PET-MAD-S 1.6 (machine-learned potential) predicts that In$_{2}$Ga$_{2}$N$_{3}$F$_{3}$ in R3, No. 146 (remark: without LO-TO splitting) has a highest-frequency Γ mode without LO–TO splitting of 761 cm⁻¹.
HSE06 hybrid DFT gives ordered InP$_{0.25}$As$_{0.75}$ in P$\bar{4}$3m, No. 215 a calculated lowest direct bandgap of 0.435 eV.
DFT (PBE) predicts that TaNbV2O10 in Pm has a lattice parameter along the a axis of 5.504 Å, a lattice parameter b of 3.452 Å, a c of 11.87 Å, a D$_{calc}$ of 3.944 g/cm^3, a ⟨d$_{NN}$⟩ of 1.788 Å and a conventional-cell β of 90.05 deg.
In the lab, CdS (F-43m) shows a highest zone-centre phonon of 246 cm⁻¹ (film, 4.1 nm, 100 K, in situ resonant Raman). DFT (PBEsol) predicts that zinc blende cadmium(II) sulfide (uniaxial [001] strain of +2%, laterally clamped) (remark: without LO-TO splitting) has a highest-frequency Γ mode without LO–TO splitting of 229 cm⁻¹.